Crystal, Symmetry, Case, Method, Remark, Result, experiment
Ti2Sn2TeS3Se4, P1, -, r²SCAN, doubtful, harmonic mean of the directional hole effective masses 0.846 m₀, -
BaSO4, Cmcm, -, r²SCAN, without LO-TO splitting, highest optical phonon frequency at Γ 1122 cm⁻¹, BaSO4 (Pnma): highest zone-centre phonon = 1167 cm⁻¹ (Raman)
Mn2B, I4/mcm, under an applied pressure of 8 GPa, HSE12s, without LO-TO splitting, highest optical phonon frequency at Γ 552 cm⁻¹, -
BaSrCaFeO5, Imm2, under an applied pressure of 4 GPa, optB86b-vdW, -, average DOS within approximately ±0.2 eV of the Fermi level 0.376 states/eV per atom; spin polarisation of the electronic states near the Fermi level -85.93 %; maximum local spin moment 1.885 μ_B, -
ScTi5W2Zn4, I4/mmm, -, GGA-PBEsol, -, heat of formation -0.19 eV per atom, -
ordered ZrTe0.75Se1.25, Cm, -, r2SCAN+D3(BJ), -, average DOS within approximately ±0.4 eV of the Fermi level 0.133 states/eV per atom; max. Γ phonon freq. (computed cell) 247.8 cm⁻¹; ZrTe2–ZrSe2 mixing energy (P-3m1 endmembers as reference) 11.27 meV per atom, -
ordered Cd0.2Mg0.8S0.2Se0.8, Imm2, -, GGA-PBEsol, -, "softest optical mode frequency at q = 0 (negative if unstable) 40.72 cm⁻¹; average electronic part of the relative permittivity 5.093; κl,avg (300 K) 5.496 W/(m K); orientation-averaged phonon thermal conductivity at 300 K for isotopically pure material 5.690 W/(m K); long-wavelength refractive index n∞ averaged over polarisation directions 2.257", -
Hf5W, P4/mmm, -, GGA-PBEsol, -, incompressibility 122 GPa, -
Y3PdAl3Si2, P-62m, -, GGA-PBEsol, -, heat of formation -0.85 eV per atom, -
Ti3Pt4, I4/mmm, +1.6% uniaxial strain along [100], MEAM (force field), without LO-TO splitting, highest optical phonon frequency at Γ 317 cm⁻¹, -
MgTiAuPt, F-43m, -, MACE-MPA-0 (machine-learned potential), -, heat of formation -0.66 eV per atom, -
Sr2Pb3GeSb3As, Cm, -, LAK, -, calculated energy gap 0.24 eV, -